Relaxed structures from a DFT study of Be on Mo's site in MoSe2 (P63/mmc)

They can include metastable forms and reference structures, such as a clean host or a free molecule. Learned potentials proposed many of the starting structures, and made any amorphous part.

A periodic cell (BeMo17Se36, charge -2), relaxed in r2SCAN+rVV10 with forces of up to 0.12 eV/Å left:
54
Lattice="9.916 0 0 4.958 8.5875 0 0 0 13.0926" pbc="T T T"
Se 1.613 0.932 1.648
Se 4.957 0.971 1.646
Se 3.28 3.823 1.627
Se 6.63 3.823 1.62
Se 9.911 3.849 1.648
Se 4.96 6.664 1.625
Se 8.276 6.691 1.599
Se 11.556 6.703 1.574
Se 8.312 0.954 1.659
Be 9.923 0.943 3.279
Mo 3.3 1.93 3.27
Mo 6.594 1.944 3.276
Mo 4.955 4.762 3.274
Mo 8.295 4.808 3.272
Mo 11.523 4.832 3.27
Mo 6.654 7.571 3.276
Mo 9.92 7.62 3.273
Mo 13.168 7.561 3.275
Se 1.618 0.928 4.904
Se 8.308 0.949 4.892
Se 4.953 0.97 4.901
Se 3.277 3.822 4.915
Se 6.63 3.824 4.928
Se 9.914 3.838 4.889
Se 4.959 6.661 4.928
Se 8.279 6.687 4.947
Se 11.555 6.697 4.971
Se 3.301 1.911 8.156
Se 6.612 1.908 8.155
Se 9.914 1.913 8.158
Se 4.955 4.772 8.161
Se 8.264 4.773 8.154
Se 11.56 4.773 8.152
Se 6.607 7.637 8.157
Se 9.913 7.638 8.161
Se 13.221 7.639 8.155
Mo 1.657 0.96 9.819
Mo 4.961 0.965 9.818
Mo 8.265 0.96 9.82
Mo 3.303 3.822 9.819
Mo 6.615 3.821 9.818
Mo 9.918 3.827 9.82
Mo 4.96 6.688 9.82
Mo 8.263 6.685 9.82
Mo 11.575 6.685 9.818
Se 3.301 1.91 11.484
Se 6.611 1.908 11.483
Se 9.915 1.911 11.48
Se 4.956 4.77 11.477
Se 8.262 4.772 11.483
Se 11.564 4.774 11.484
Se 6.608 7.639 11.483
Se 9.916 7.637 11.477
Se 13.22 7.639 11.485

A periodic cell (BeMo17Se36, charge -2, atomic moments summing to 1.7 μB), relaxed in r2SCAN+rVV10 with forces of up to 0.11 eV/Å left:
54
Lattice="9.916 0 0 4.958 8.5875 0 0 0 13.0926" pbc="T T T"
Se 4.967 0.945 1.582
Se 3.258 3.789 1.643
Se 6.637 3.807 1.636
Se 9.906 3.903 1.61
Se 4.955 6.634 1.606
Se 8.261 6.71 1.602
Se 11.573 6.717 1.592
Se 1.62 0.955 1.655
Se 8.317 0.985 1.664
Be 9.928 0.993 3.282
Mo 3.363 1.851 3.274
Mo 6.55 1.879 3.274
Mo 4.944 4.74 3.273
Mo 8.283 4.84 3.269
Mo 11.525 4.845 3.269
Mo 6.603 7.566 3.276
Mo 13.219 7.57 3.276
Mo 9.917 7.654 3.273
Se 1.627 0.949 4.901
Se 8.312 0.979 4.891
Se 3.256 3.79 4.901
Se 6.64 3.808 4.906
Se 9.906 3.886 4.92
Se 4.955 6.631 4.946
Se 8.264 6.703 4.944
Se 4.968 0.943 4.966
Se 11.57 6.71 4.953
Se 3.301 1.909 8.156
Se 6.612 1.907 8.156
Se 9.914 1.914 8.158
Se 4.954 4.771 8.16
Se 8.264 4.772 8.153
Se 11.561 4.772 8.152
Se 6.606 7.636 8.156
Se 9.913 7.636 8.162
Se 13.221 7.639 8.155
Mo 1.656 0.959 9.819
Mo 4.96 0.963 9.819
Mo 8.267 0.96 9.819
Mo 3.304 3.821 9.819
Mo 6.615 3.821 9.818
Mo 9.918 3.828 9.821
Mo 4.959 6.685 9.82
Mo 8.262 6.683 9.82
Mo 11.575 6.683 9.818
Se 3.3 1.908 11.483
Se 6.613 1.908 11.483
Se 9.915 1.911 11.481
Se 4.955 4.769 11.479
Se 8.262 4.771 11.484
Se 11.565 4.773 11.485
Se 6.606 7.637 11.483
Se 9.916 7.633 11.477
Se 13.22 7.638 11.483

A periodic cell (BeMo17Se36), relaxed in r2SCAN+rVV10 with forces of up to 0.15 eV/Å left:
54
Lattice="9.916 0 0 4.958 8.5875 0 0 0 13.0926" pbc="T T T"
Se 1.757 0.846 1.527
Se 3.28 3.804 1.524
Se 9.874 3.958 1.548
Se 8.294 6.694 1.469
Se 5.083 0.953 1.575
Se 6.627 3.785 1.577
Se 4.938 6.703 1.575
Se 11.628 6.782 1.576
Se 8.653 1.177 2.012
Mo 3.333 1.833 3.121
Mo 11.519 4.828 3.13
Mo 4.94 4.756 3.213
Mo 8.173 4.888 3.214
Mo 6.668 7.496 3.204
Mo 9.908 7.629 3.217
Mo 6.598 1.938 3.316
Mo 13.243 7.604 3.316
Be 9.655 1.789 4.054
Se 1.646 0.887 4.803
Se 3.214 3.759 4.775
Se 9.857 3.864 4.832
Se 4.897 0.946 4.881
Se 6.583 3.85 4.914
Se 4.976 6.638 4.91
Se 11.531 6.632 4.883
Se 8.282 6.699 4.941
Se 8.072 0.837 5.164
Se 3.309 1.911 8.168
Se 6.61 1.917 8.168
Se 9.924 1.911 8.159
Se 4.956 4.77 8.172
Se 8.265 4.775 8.167
Se 11.576 4.771 8.167
Se 6.614 7.633 8.169
Se 9.921 7.637 8.169
Se 13.229 7.628 8.168
Mo 1.662 0.96 9.823
Mo 4.967 0.964 9.826
Mo 8.274 0.962 9.815
Mo 3.311 3.82 9.832
Mo 6.619 3.826 9.828
Mo 9.925 3.823 9.82
Mo 4.967 6.684 9.829
Mo 8.273 6.686 9.828
Mo 11.581 6.684 9.826
Se 3.307 1.903 11.488
Se 6.62 1.908 11.479
Se 9.918 1.909 11.476
Se 4.959 4.77 11.485
Se 8.271 4.77 11.48
Se 11.567 4.772 11.486
Se 6.614 7.638 11.483
Se 9.927 7.638 11.48
Se 13.225 7.641 11.479

A periodic cell (BeMo17Se36, atomic moments summing to 1.8 μB), relaxed in r2SCAN+rVV10 with forces of up to 0.19 eV/Å left:
54
Lattice="9.916 0 0 4.958 8.5875 0 0 0 13.0926" pbc="T T T"
Se 1.728 0.878 1.533
Se 3.281 3.806 1.519
Se 9.893 3.928 1.538
Se 8.284 6.691 1.504
Se 5.086 0.957 1.566
Se 6.617 3.79 1.581
Se 4.936 6.69 1.578
Se 11.633 6.788 1.562
Se 8.65 1.173 1.981
Mo 3.333 1.839 3.127
Mo 11.524 4.83 3.132
Mo 4.928 4.749 3.209
Mo 8.22 4.836 3.202
Mo 6.643 7.557 3.196
Mo 9.927 7.639 3.21
Mo 6.604 1.929 3.31
Mo 13.235 7.61 3.309
Be 9.638 1.769 4.021
Se 1.63 0.912 4.815
Se 3.217 3.765 4.782
Se 9.872 3.834 4.83
Se 4.903 0.944 4.883
Se 6.586 3.854 4.901
Se 4.979 6.634 4.899
Se 11.533 6.638 4.888
Se 8.274 6.691 4.889
Se 8.07 0.835 5.167
Se 3.31 1.912 8.173
Se 6.61 1.916 8.172
Se 9.924 1.912 8.164
Se 4.959 4.771 8.178
Se 8.267 4.775 8.171
Se 11.576 4.772 8.172
Se 6.615 7.632 8.173
Se 9.92 7.636 8.174
Se 13.23 7.628 8.172
Mo 1.663 0.96 9.828
Mo 4.967 0.963 9.831
Mo 8.274 0.962 9.819
Mo 3.312 3.822 9.838
Mo 6.621 3.825 9.833
Mo 9.925 3.824 9.827
Mo 4.968 6.685 9.836
Mo 8.272 6.685 9.834
Mo 11.58 6.685 9.831
Se 3.306 1.904 11.492
Se 6.621 1.908 11.484
Se 9.917 1.909 11.481
Se 4.962 4.771 11.489
Se 8.272 4.771 11.488
Se 11.566 4.774 11.49
Se 6.615 7.641 11.49
Se 9.924 7.637 11.485
Se 13.225 7.643 11.483

A periodic cell (BeMo17Se36, atomic moments summing to 3.3 μB), relaxed in r2SCAN+rVV10 with forces of up to 0.13 eV/Å left:
54
Lattice="9.916 0 0 4.958 8.5875 0 0 0 13.0926" pbc="T T T"
Se 4.94 0.939 1.579
Se 3.278 3.804 1.624
Se 6.612 3.817 1.615
Se 9.887 3.818 1.647
Se 4.957 6.667 1.613
Se 8.274 6.69 1.588
Se 11.547 6.687 1.578
Se 1.611 0.928 1.658
Se 8.31 0.974 1.723
Mo 3.332 1.878 3.275
Mo 6.53 1.898 3.262
Be 10.444 2.264 3.289
Mo 4.94 4.753 3.269
Mo 8.236 4.831 3.273
Mo 11.559 4.822 3.273
Mo 6.642 7.57 3.271
Mo 9.916 7.639 3.27
Mo 13.177 7.559 3.264
Se 8.343 0.99 4.775
Se 1.631 0.923 4.902
Se 3.282 3.808 4.92
Se 6.612 3.81 4.921
Se 9.89 3.833 4.911
Se 4.954 6.669 4.923
Se 4.954 0.939 4.958
Se 8.276 6.691 4.954
Se 11.552 6.694 4.958
Se 3.294 1.9 8.157
Se 6.602 1.899 8.157
Se 9.904 1.9 8.157
Se 4.946 4.763 8.159
Se 8.253 4.763 8.158
Se 11.557 4.763 8.156
Se 6.598 7.625 8.158
Se 9.906 7.628 8.161
Se 13.212 7.628 8.156
Mo 1.647 0.952 9.815
Mo 4.953 0.954 9.817
Mo 8.259 0.952 9.816
Mo 3.298 3.813 9.816
Mo 6.606 3.812 9.815
Mo 9.91 3.815 9.815
Mo 4.952 6.678 9.817
Mo 8.257 6.676 9.815
Mo 11.566 6.676 9.815
Se 3.292 1.901 11.475
Se 6.603 1.901 11.476
Se 9.905 1.901 11.473
Se 4.946 4.762 11.472
Se 8.252 4.763 11.473
Se 11.557 4.764 11.473
Se 6.6 7.627 11.473
Se 9.906 7.626 11.47
Se 13.21 7.629 11.475

A periodic cell (BeMo17Se36, charge +2), relaxed in r2SCAN+rVV10 with forces of up to 0.14 eV/Å left:
54
Lattice="9.916 0 0 4.958 8.5875 0 0 0 13.0926" pbc="T T T"
Se 8.046 0.814 1.382
Se 4.975 6.64 1.648
Se 1.679 0.863 1.667
Se 4.903 0.941 1.669
Se 6.624 3.845 1.677
Se 11.512 6.61 1.676
Se 8.298 6.656 1.651
Se 3.229 3.781 1.769
Se 9.873 3.793 1.793
Be 9.693 1.663 2.478
Mo 13.207 7.6 3.244
Mo 6.598 1.917 3.26
Mo 4.953 4.758 3.344
Mo 6.662 7.541 3.338
Mo 3.333 1.85 3.412
Mo 11.541 4.817 3.445
Mo 8.217 4.878 3.422
Mo 9.915 7.638 3.351
Se 8.602 1.143 4.58
Se 1.689 0.945 4.958
Se 5.06 0.967 4.989
Se 3.301 3.814 5.034
Se 6.625 3.783 5
Se 4.941 6.71 4.964
Se 11.625 6.785 5.005
Se 9.882 3.99 5.087
Se 8.263 6.749 5.089
Se 3.306 1.905 8.119
Se 6.621 1.903 8.121
Se 9.917 1.908 8.126
Se 4.961 4.776 8.119
Se 8.274 4.773 8.118
Se 11.563 4.772 8.117
Se 6.614 7.643 8.12
Se 9.92 7.639 8.125
Se 13.224 7.646 8.116
Mo 1.66 0.962 9.774
Mo 4.967 0.964 9.767
Mo 8.275 0.961 9.778
Mo 3.312 3.822 9.76
Mo 6.621 3.826 9.756
Mo 9.925 3.825 9.769
Mo 4.967 6.689 9.761
Mo 8.27 6.687 9.762
Mo 11.579 6.686 9.763
Se 3.31 1.915 11.426
Se 6.61 1.922 11.421
Se 9.92 1.913 11.435
Se 4.96 4.772 11.417
Se 8.264 4.775 11.423
Se 11.576 4.774 11.424
Se 6.615 7.633 11.425
Se 9.921 7.635 11.423
Se 13.227 7.627 11.419

A periodic cell (BeMo17Se36, charge +2, atomic moments summing to 1.6 μB), relaxed in r2SCAN+rVV10 with forces of up to 0.23 eV/Å left:
54
Lattice="9.916 0 0 4.958 8.5875 0 0 0 13.0926" pbc="T T T"
Se 1.755 0.884 1.542
Se 5.029 0.954 1.645
Se 3.325 3.821 1.625
Se 9.915 3.947 1.551
Se 8.305 6.705 1.575
Se 11.613 6.75 1.646
Se 6.641 3.789 1.668
Se 4.94 6.694 1.658
Se 8.498 1.087 1.992
Be 10.351 2.171 2.958
Mo 3.333 1.883 3.262
Mo 4.963 4.764 3.316
Mo 11.565 4.809 3.252
Mo 8.237 4.872 3.288
Mo 6.66 7.554 3.264
Mo 9.922 7.642 3.302
Mo 6.556 1.915 3.388
Mo 13.21 7.572 3.399
Se 1.525 0.963 4.788
Se 9.852 3.74 4.808
Se 3.26 3.795 4.919
Se 4.892 0.945 4.996
Se 6.63 3.84 4.987
Se 11.518 6.627 4.996
Se 4.995 6.666 4.989
Se 8.271 6.704 4.991
Se 8.151 0.875 5.094
Se 3.304 1.908 8.146
Se 6.618 1.905 8.147
Se 4.957 4.769 8.147
Se 8.273 4.771 8.146
Se 11.57 4.768 8.145
Se 6.614 7.64 8.149
Se 9.92 7.637 8.15
Se 13.226 7.64 8.144
Se 9.923 1.912 8.151
Mo 1.66 0.963 9.805
Mo 4.968 0.964 9.795
Mo 8.275 0.96 9.798
Mo 3.312 3.821 9.797
Mo 6.621 3.822 9.792
Mo 9.926 3.824 9.802
Mo 4.965 6.687 9.795
Mo 8.272 6.685 9.795
Mo 11.579 6.685 9.794
Se 4.963 4.772 11.449
Se 8.262 4.774 11.45
Se 9.924 7.637 11.448
Se 3.313 1.912 11.456
Se 6.617 1.911 11.454
Se 9.917 1.911 11.46
Se 11.575 4.777 11.453
Se 6.612 7.631 11.451
Se 13.224 7.638 11.453

A periodic cell (BeMo17Se36, charge -1, atomic moments summing to 0.9 μB), relaxed in r2SCAN+rVV10 with forces of up to 0.17 eV/Å left:
54
Lattice="9.916 0 0 4.958 8.5875 0 0 0 13.0926" pbc="T T T"
Se 1.738 0.862 1.549
Se 3.255 3.791 1.534
Se 9.88 3.948 1.549
Se 8.28 6.691 1.507
Se 5.096 0.956 1.571
Se 6.608 3.792 1.584
Se 4.934 6.681 1.583
Se 11.637 6.798 1.571
Se 8.681 1.193 2.006
Mo 3.343 1.811 3.135
Mo 11.501 4.85 3.137
Mo 4.917 4.743 3.214
Mo 8.185 4.85 3.219
Mo 6.636 7.521 3.217
Mo 9.924 7.638 3.217
Mo 6.608 1.944 3.314
Mo 13.253 7.607 3.314
Be 9.676 1.785 4.021
Se 1.645 0.898 4.82
Se 3.192 3.752 4.774
Se 9.867 3.848 4.831
Se 4.921 0.945 4.891
Se 6.571 3.855 4.91
Se 4.972 6.62 4.91
Se 8.277 6.692 4.913
Se 11.541 6.65 4.891
Se 8.102 0.853 5.159
Se 3.309 1.911 8.163
Se 6.611 1.916 8.162
Se 9.924 1.913 8.156
Se 4.956 4.769 8.168
Se 8.266 4.774 8.162
Se 11.574 4.772 8.163
Se 6.614 7.633 8.163
Se 9.92 7.637 8.165
Se 13.229 7.63 8.162
Mo 1.662 0.959 9.82
Mo 4.966 0.963 9.823
Mo 8.274 0.962 9.811
Mo 3.31 3.82 9.829
Mo 6.619 3.825 9.825
Mo 9.924 3.824 9.82
Mo 4.967 6.684 9.825
Mo 8.271 6.685 9.825
Mo 11.579 6.685 9.823
Se 3.306 1.903 11.488
Se 6.621 1.908 11.478
Se 9.918 1.909 11.476
Se 4.959 4.771 11.484
Se 8.27 4.77 11.481
Se 11.567 4.774 11.486
Se 6.614 7.639 11.483
Se 9.925 7.638 11.48
Se 13.226 7.642 11.478

A periodic cell (BeMo17Se36, charge -1, atomic moments summing to 2.6 μB), relaxed in r2SCAN+rVV10 with forces of up to 0.19 eV/Å left:
54
Lattice="9.916 0 0 4.958 8.5875 0 0 0 13.0926" pbc="T T T"
Se 1.72 0.904 1.534
Se 3.301 3.816 1.544
Se 9.909 3.912 1.531
Se 8.297 6.7 1.518
Se 5.052 0.954 1.563
Se 6.626 3.783 1.594
Se 4.934 6.704 1.595
Se 11.615 6.764 1.563
Se 8.592 1.141 1.985
Mo 3.346 1.87 3.165
Mo 4.949 4.761 3.222
Mo 8.249 4.837 3.192
Mo 11.557 4.823 3.166
Mo 6.659 7.582 3.19
Mo 9.923 7.637 3.223
Mo 6.567 1.902 3.321
Mo 13.193 7.594 3.325
Be 9.621 1.75 3.983
Se 1.614 0.933 4.812
Se 3.258 3.789 4.819
Se 9.882 3.802 4.82
Se 4.89 0.939 4.912
Se 6.616 3.852 4.893
Se 11.52 6.627 4.914
Se 4.992 6.662 4.893
Se 8.272 6.687 4.889
Se 8.06 0.832 5.161
Se 3.309 1.912 8.163
Se 6.61 1.916 8.163
Se 9.924 1.913 8.157
Se 4.961 4.773 8.166
Se 8.268 4.775 8.163
Se 11.574 4.772 8.163
Se 6.615 7.635 8.164
Se 9.919 7.636 8.166
Se 13.23 7.629 8.162
Mo 1.663 0.961 9.822
Mo 4.966 0.964 9.824
Mo 8.274 0.962 9.811
Mo 3.314 3.822 9.826
Mo 6.621 3.825 9.824
Mo 9.926 3.825 9.822
Mo 4.969 6.685 9.826
Mo 8.271 6.686 9.826
Mo 11.58 6.685 9.822
Se 3.307 1.907 11.486
Se 6.622 1.908 11.478
Se 9.918 1.909 11.477
Se 4.964 4.772 11.485
Se 8.271 4.771 11.484
Se 11.57 4.773 11.485
Se 6.615 7.64 11.486
Se 9.923 7.636 11.48
Se 13.226 7.643 11.478

A periodic cell (BeMo17Se36, charge +1, atomic moments summing to 0.9 μB), relaxed in r2SCAN+rVV10 with forces of up to 0.12 eV/Å left:
54
Lattice="9.916 0 0 4.958 8.5875 0 0 0 13.0926" pbc="T T T"
Se 1.752 0.865 1.513
Se 3.293 3.81 1.518
Se 9.897 3.941 1.531
Se 8.3 6.689 1.466
Se 5.078 0.957 1.567
Se 6.631 3.783 1.579
Se 4.939 6.709 1.573
Se 11.63 6.779 1.566
Se 8.631 1.163 1.999
Mo 3.328 1.845 3.121
Mo 11.527 4.821 3.126
Mo 4.944 4.763 3.211
Mo 8.203 4.875 3.197
Mo 6.678 7.527 3.179
Mo 9.915 7.633 3.209
Mo 6.592 1.92 3.319
Mo 13.224 7.609 3.312
Be 9.635 1.77 4.052
Se 1.632 0.899 4.808
Se 3.223 3.768 4.78
Se 9.858 3.846 4.829
Se 4.884 0.943 4.882
Se 6.594 3.85 4.904
Se 11.524 6.625 4.884
Se 4.98 6.651 4.896
Se 8.276 6.698 4.918
Se 8.054 0.829 5.175
Se 3.311 1.912 8.174
Se 6.609 1.917 8.178
Se 9.924 1.911 8.165
Se 4.959 4.771 8.179
Se 8.266 4.775 8.173
Se 11.576 4.772 8.172
Se 6.615 7.633 8.175
Se 9.922 7.637 8.176
Se 13.231 7.626 8.178
Mo 1.661 0.96 9.829
Mo 4.966 0.963 9.834
Mo 8.274 0.962 9.822
Mo 3.311 3.821 9.837
Mo 6.62 3.824 9.835
Mo 9.925 3.822 9.826
Mo 4.967 6.684 9.839
Mo 8.271 6.685 9.834
Mo 11.58 6.684 9.833
Se 3.306 1.905 11.489
Se 6.623 1.907 11.486
Se 9.918 1.91 11.481
Se 4.962 4.772 11.487
Se 8.272 4.771 11.482
Se 11.567 4.774 11.487
Se 6.616 7.64 11.485
Se 9.925 7.637 11.482
Se 13.225 7.644 11.485

A periodic cell (BeMo17Se36, charge +1, atomic moments summing to 2.5 μB), relaxed in r2SCAN+rVV10 with forces of up to 0.21 eV/Å left:
54
Lattice="9.916 0 0 4.958 8.5875 0 0 0 13.0926" pbc="T T T"
Se 1.751 0.893 1.546
Se 5.009 0.953 1.634
Se 3.344 3.836 1.62
Se 9.919 3.938 1.551
Se 8.311 6.706 1.583
Se 11.602 6.738 1.636
Se 6.637 3.794 1.661
Se 4.942 6.711 1.663
Se 8.452 1.065 1.985
Be 10.365 2.166 2.918
Mo 3.345 1.908 3.261
Mo 4.971 4.775 3.314
Mo 11.589 4.804 3.254
Mo 8.237 4.857 3.28
Mo 6.666 7.565 3.271
Mo 9.924 7.639 3.3
Mo 6.532 1.916 3.381
Mo 13.189 7.558 3.396
Se 1.529 0.973 4.776
Se 9.862 3.716 4.787
Se 3.284 3.807 4.928
Se 4.89 0.942 5.002
Se 6.64 3.843 4.984
Se 11.512 6.613 5.003
Se 5.002 6.684 4.987
Se 8.282 6.699 4.986
Se 8.134 0.868 5.069
Se 3.304 1.909 8.149
Se 6.618 1.906 8.146
Se 4.96 4.772 8.148
Se 8.271 4.77 8.149
Se 11.57 4.767 8.149
Se 9.918 7.636 8.15
Se 13.225 7.64 8.142
Se 9.922 1.911 8.151
Se 6.613 7.64 8.15
Mo 1.66 0.964 9.811
Mo 4.968 0.964 9.8
Mo 8.273 0.96 9.801
Mo 3.314 3.823 9.803
Mo 6.622 3.823 9.799
Mo 9.926 3.822 9.809
Mo 4.966 6.687 9.8
Mo 8.271 6.685 9.802
Mo 11.58 6.686 9.798
Se 3.313 1.912 11.463
Se 6.616 1.909 11.459
Se 9.914 1.909 11.466
Se 4.964 4.774 11.457
Se 8.261 4.773 11.459
Se 11.576 4.777 11.46
Se 6.611 7.631 11.459
Se 9.924 7.636 11.455
Se 13.223 7.637 11.457

A periodic cell (BeMo17Se36, charge -4), relaxed in r2SCAN+rVV10 with forces of up to 0.10 eV/Å left:
54
Lattice="9.916 0 0 4.958 8.5875 0 0 0 13.0926" pbc="T T T"
Se 8.219 0.912 1.544
Se 9.938 3.909 1.538
Se 4.93 0.939 1.598
Se 6.615 3.826 1.603
Se 8.262 6.738 1.635
Se 11.577 6.696 1.558
Se 3.305 3.759 1.678
Se 5.025 6.684 1.672
Se 1.476 1.046 1.955
Be 9.505 2.171 2.931
Mo 6.562 1.891 3.236
Mo 8.283 4.808 3.235
Mo 4.977 4.752 3.292
Mo 11.593 4.863 3.26
Mo 13.191 7.537 3.26
Mo 9.959 7.626 3.291
Mo 3.403 1.847 3.373
Mo 6.686 7.574 3.385
Se 8.442 0.982 4.737
Se 9.968 3.678 4.756
Se 3.297 3.819 4.94
Se 6.668 3.799 4.902
Se 5.067 0.924 4.999
Se 8.353 6.614 4.966
Se 4.961 6.653 4.957
Se 11.596 6.685 4.983
Se 1.809 0.854 5.105
Se 3.312 1.901 8.152
Se 6.624 1.898 8.161
Se 9.924 1.908 8.165
Se 4.967 4.766 8.158
Se 8.27 4.76 8.162
Se 11.571 4.764 8.16
Se 6.616 7.624 8.152
Se 9.926 7.63 8.165
Se 13.228 7.638 8.16
Mo 1.672 0.944 9.819
Mo 4.969 0.96 9.829
Mo 8.272 0.957 9.834
Mo 3.315 3.812 9.829
Mo 6.621 3.808 9.83
Mo 9.922 3.826 9.836
Mo 4.968 6.679 9.83
Mo 8.27 6.675 9.827
Mo 11.585 6.673 9.831
Se 3.307 1.899 11.498
Se 6.62 1.899 11.508
Se 9.931 1.903 11.496
Se 4.965 4.763 11.498
Se 8.263 4.768 11.502
Se 11.579 4.765 11.497
Se 6.618 7.632 11.495
Se 9.926 7.629 11.494
Se 13.229 7.635 11.498

A periodic cell (BeMo17Se36, charge -3, atomic moments summing to 0.9 μB), relaxed in r2SCAN+rVV10 with forces of up to 0.20 eV/Å left:
54
Lattice="9.916 0 0 4.958 8.5875 0 0 0 13.0926" pbc="T T T"
Se 8.208 0.903 1.53
Se 9.935 3.904 1.539
Se 11.571 6.692 1.544
Se 4.939 0.939 1.619
Se 6.589 3.837 1.598
Se 8.272 6.728 1.639
Se 3.293 3.757 1.691
Se 5.027 6.712 1.69
Se 1.491 1.038 1.948
Be 9.493 2.159 2.923
Mo 6.583 1.916 3.234
Mo 8.26 4.781 3.232
Mo 4.961 4.765 3.299
Mo 11.586 4.883 3.269
Mo 13.16 7.54 3.263
Mo 9.975 7.613 3.294
Mo 3.398 1.851 3.384
Mo 6.715 7.579 3.399
Se 8.45 0.978 4.735
Se 9.974 3.663 4.749
Se 3.287 3.817 4.95
Se 6.649 3.805 4.912
Se 5.085 0.925 4.988
Se 8.374 6.586 4.97
Se 4.963 6.682 4.954
Se 11.591 6.687 5.007
Se 1.833 0.84 5.12
Se 3.313 1.903 8.155
Se 6.623 1.903 8.162
Se 9.922 1.906 8.159
Se 4.965 4.766 8.161
Se 8.271 4.759 8.164
Se 11.571 4.763 8.16
Se 6.618 7.627 8.154
Se 9.925 7.632 8.164
Se 13.228 7.635 8.16
Mo 1.667 0.95 9.816
Mo 4.971 0.958 9.827
Mo 8.275 0.955 9.83
Mo 3.314 3.814 9.827
Mo 6.621 3.813 9.827
Mo 9.927 3.818 9.832
Mo 4.969 6.679 9.826
Mo 8.273 6.677 9.823
Mo 11.583 6.675 9.826
Se 3.306 1.898 11.49
Se 6.621 1.901 11.497
Se 9.929 1.9 11.491
Se 4.963 4.766 11.49
Se 8.268 4.767 11.493
Se 11.577 4.765 11.492
Se 6.619 7.635 11.488
Se 9.924 7.627 11.487
Se 13.23 7.631 11.491

A periodic cell (BeMo17Se36, charge +2), relaxed in r2SCAN+rVV10 with forces of up to 0.22 eV/Å left:
54
Lattice="9.916 0 0 4.958 8.5875 0 0 0 13.0926" pbc="T T T"
Se 8.074 0.845 1.37
Se 8.302 6.719 1.645
Se 1.649 0.925 1.742
Se 4.909 0.973 1.668
Se 6.633 3.874 1.657
Se 9.885 3.866 1.74
Se 11.537 6.65 1.664
Se 5.007 6.676 1.653
Se 3.248 3.801 1.77
Be 9.635 1.786 2.515
Mo 6.622 1.94 3.244
Mo 13.235 7.629 3.235
Mo 4.976 4.787 3.339
Mo 9.941 7.67 3.346
Mo 3.352 1.876 3.43
Mo 8.235 4.91 3.384
Mo 11.56 4.855 3.43
Mo 6.69 7.564 3.374
Se 8.643 1.174 4.563
Se 1.769 0.917 5.033
Se 5.102 0.994 4.989
Se 3.321 3.846 5.032
Se 6.658 3.807 4.976
Se 9.919 3.991 5.04
Se 4.958 6.728 4.972
Se 11.652 6.814 4.993
Se 8.311 6.742 5.091
Se 3.298 1.894 8.101
Se 6.613 1.893 8.103
Se 9.91 1.898 8.107
Se 4.953 4.764 8.101
Se 8.265 4.763 8.099
Se 11.557 4.761 8.098
Se 6.608 7.631 8.101
Se 9.913 7.628 8.108
Se 13.217 7.635 8.101
Mo 4.959 0.954 9.748
Mo 3.304 3.811 9.742
Mo 6.614 3.815 9.738
Mo 9.917 3.814 9.75
Mo 4.961 6.678 9.744
Mo 8.262 6.676 9.745
Mo 11.572 6.676 9.745
Mo 1.653 0.951 9.754
Mo 8.267 0.952 9.759
Se 3.301 1.903 11.409
Se 6.602 1.911 11.403
Se 9.915 1.903 11.416
Se 4.953 4.761 11.4
Se 8.257 4.765 11.406
Se 11.568 4.762 11.405
Se 6.608 7.625 11.408
Se 9.913 7.625 11.405
Se 13.221 7.617 11.402

A periodic cell (BeMo17Se36, charge +2), relaxed in r2SCAN+rVV10 with forces of up to 0.23 eV/Å left:
54
Lattice="9.916 0 0 4.958 8.5875 0 0 0 13.0926" pbc="T T T"
Se 1.8 0.769 1.402
Se 4.955 0.925 1.631
Se 8.187 0.868 1.597
Se 4.897 6.611 1.605
Se 8.285 6.571 1.615
Se 3.197 3.801 1.678
Se 6.593 3.791 1.705
Se 11.485 6.61 1.654
Se 9.85 3.714 1.799
Be 10.067 1.584 2.555
Mo 3.272 1.864 3.245
Mo 6.609 7.52 3.213
Mo 4.89 4.737 3.318
Mo 9.865 7.62 3.314
Mo 13.149 7.572 3.273
Mo 6.522 1.878 3.359
Mo 8.173 4.806 3.406
Mo 11.491 4.811 3.424
Se 1.35 1.042 4.61
Se 8.29 1.057 4.843
Se 4.913 6.694 4.923
Se 4.845 0.947 4.957
Se 3.223 3.755 4.975
Se 6.538 3.807 5.017
Se 8.172 6.75 5.009
Se 11.542 6.76 5.008
Se 9.858 3.981 5.094
Se 3.303 1.904 8.104
Se 6.62 1.9 8.097
Se 9.922 1.905 8.108
Se 4.959 4.774 8.099
Se 8.271 4.771 8.102
Se 11.563 4.773 8.098
Se 6.612 7.642 8.101
Se 9.917 7.639 8.104
Se 13.225 7.643 8.099
Mo 4.969 0.962 9.75
Mo 3.31 3.825 9.741
Mo 6.62 3.82 9.74
Mo 9.925 3.823 9.749
Mo 4.964 6.687 9.745
Mo 8.269 6.685 9.745
Mo 11.578 6.689 9.745
Mo 1.66 0.962 9.761
Mo 8.273 0.96 9.756
Se 3.314 1.919 11.407
Se 6.615 1.915 11.406
Se 9.918 1.913 11.417
Se 4.961 4.77 11.399
Se 8.264 4.77 11.404
Se 11.573 4.776 11.405
Se 6.612 7.625 11.402
Se 9.92 7.635 11.405
Se 13.222 7.634 11.408
